DFT results

Within PBEsol, MoCo5 (P-62m) is found to have a cell volume per atom of 10.9 A^3/atom.
Within r²SCAN, SbNO (Cc) is found to have an effective mass of electrons of 0.47 m_e.
Within PBEsol+D3(BJ), ordered MgSe₀.₅Te₀.₅ (No. 156) is found to have a calculated VBM–CBM gap of 1.69 eV.
Within HSE06, a (001)-cut slab of Sc₃GeS₂ (t_film ≈ 11 Å, surface ∥ parent {110}_cubic) is found to have a density of states within about 0.2 eV of the Fermi energy of 0.323 states/eV per atom.
A neutral Nb vacancy defect in NbWMoCo₅ (No. 38) (32-atom cell, chemical potentials of the pure elements) was studied in SevenNet-l3i5 (machine-learned potential), where its energy of formation equals 1.82 eV.
Within HSE12s, the (110) surface of MgAu2Bi (P4/mmm) (4.8 Å film) (remark: doubtful: it includes the strain energy of another functional's geometry) is found to have a surface energy σ of 0.58 J m⁻².
MgCdZn₃Te₅ (112̄0) (No. 160) (6.6 Å thick film) was studied in PBEsol, where its E_vac − E_VBM equals 5.32 eV.
AgHg₂InSe₃S (No. 8) was studied in PET-MAD-S 1.6 (machine-learned potential), where its Hill shear modulus equals 12.33 GPa, its aggregate Young's modulus Y (VRH) equals 33.83 GPa, its Γ-point frequency of the computational cell's topmost phonon branch equals 282.5 cm^-1, its energy relative to the composition-weighted average of AgHg₂InS₄ and AgHg₂InSe₄ in their I4̄2m forms equals 1.069 meV atom⁻¹, its Voigt-Reuss-Hill Poisson ratio ν_VRH equals 0.372 and its polycrystalline longitudinal sound velocity equals 3.019 km s⁻¹.
Within PET-OMat-S (machine-learned potential), ZrNi₂Ge₃ (No. 139) is found to have a lowest optical-branch frequency at the BZ center (negative for an imaginary mode) of 58.23 cm^-1.
SrCaNI (112̄0) (No. 166) (9.6 Å thick film) was studied in MS0, where its electron affinity (EA) equals 1.98 eV.
Within HSE06, Al₂PBi (No. 122) is found to have a Hill shear modulus of 37.51 GPa, an aggregate Young's modulus Y (VRH) of 94.43 GPa, a stiffness matrix element C11 of 100.4 GPa, a stiffness matrix element C12 of 46.49 GPa, a stiffness matrix element C13 of 48.93 GPa and a stiffness matrix element C33 of 97.86 GPa.
Within HSE06, Hf₄NiPtSi₆ (No. 42) is found to have a calculated VBM–CBM gap of 0.00 eV.
aragonite CaCO3 (Pnma) was studied in PBEsol, where its cell volume per atom equals 11.1 A^3/atom. As measured, CaCO3 (Pnma) has a volume of 11.35 Å³/atom (diffraction).
Within PBEsol, RhIr₂Te₆ (100) (No. 12) (10.0 Å thick film) is found to have a surface energy σ of 0.69 J m⁻².
Within HSE06, a neutral Ga vacancy (site 4 of 6) in Ga6NPAs4 (Cm) (36-atom cell, from the pure elements) (remark: doubtful: it includes the strain energy of another functional's geometry) is found to have an energy of formation of 4.12 eV.
perovskite GdNiO₃ (100) (No. 62) (8.2 Å thick film) was studied in MACE-MPA-0 (machine-learned potential), where its surface energy σ equals 1.39 J m⁻².
Within PBEsol+D3(BJ), a freestanding sheet of SnSSe (No. 10) (1-layer slab) is found to have an electron affinity (EA) of 5.21 eV.
A neutral Ca vacancy defect in CaLaNi₄In₂ (No. 25) (32-atom cell, chemical potentials of the pure elements) was studied in LDA (remark: doubtful: it includes the strain energy of another functional's geometry), where its energy of formation equals 3.16 eV.
LaO3 (Cmcm) was studied in SevenNet-0 (machine-learned potential), where its Hill shear modulus equals 25.44 GPa, its aggregate Young's modulus Y (VRH) equals 68.84 GPa, its Voigt-Reuss-Hill Poisson ratio ν_VRH equals 0.353, its polycrystalline longitudinal sound velocity equals 4.376 km s⁻¹, its transverse sound velocity vt of the polycrystalline aggregate equals 2.087 km s⁻¹ and its θD from the mean sound velocity equals 295.1 K.
V₆MoWMn₈ (No. 69) was studied in PET-OMat-S (machine-learned potential), where its transverse sound velocity vt of the polycrystalline aggregate equals 3.628 km s⁻¹ and its θD from the mean sound velocity equals 521.9 K.
Within BEEF-vdW, the (101) surface of Ti5GeSb2 (I4/mcm) (6.9 Å film) is found to have a WF of 3.99 eV.
Within SCAN+rVV10, a neutral Cr-on-Nb antisite in Nb2Cr3Si (P63/mmc) (36-atom cell) is found to have a density of states within about 0.4 eV of the Fermi energy of 0.576 states/eV per atom.
Within HSE06, the (001) surface of La8Al2Ge (C2/m) (20.1 Å film) is found to have a calculated VBM–CBM gap of 0.00 eV.
Within PBEsol, SnPtS2Te2 (Imm2) is found to have a formation enthalpy of -0.29 eV per atom.
Within LDA, YSc₂Pd₄In (101̄0) (No. 166) (5.4 Å thick film) (remark: doubtful: it includes the strain energy of another functional's geometry) is found to have a surface energy σ of 1.55 J m⁻².
CuBSSe (010) (No. 9) (10.8 Å thick film) was studied in PBEsol+D3(BJ), where its calculated direct gap Eg,dir equals 1.379 eV.
ScIn₄AlN₆ (No. 5) was studied in LDA, where its calculated largest eigenvalue gap in the neighborhood of the Fermi level equals 1.199 eV and its calculated energy of the lowest unoccupied state relative to the highest occupied state equals 1.199 eV.
SrNiH₆ (No. 166) was studied in r²SCAN+rVV10, where its formation enthalpy equals -0.34 eV per atom.
RbLiZnSe₂ (No. 119) was studied in SCAN+rVV10, where its cell volume per atom equals 23.8 A^3/atom.
Within PBEsol, MnMoP₂ (112̄0) (No. 194) (8.0 Å thick film) (remark: doubtful) is found to have a magnetic moment per atom of 0.10 Bohr magnetons per atom.
Within r²SCAN+SOC, a neutral Pd vacancy defect (next to 5 Pd, 8 Zn and 1 Zr) in ZrPd₄Zn₅ (No. 123) (40-atom cell, chemical potentials of the pure elements) is found to have an energy of formation of 1.56 eV.
BaSr5O6 (C2/m) was studied in r²SCAN (remark: doubtful), where its reciprocal of the direction-averaged inverse hole effective mass equals 1.168 m_e.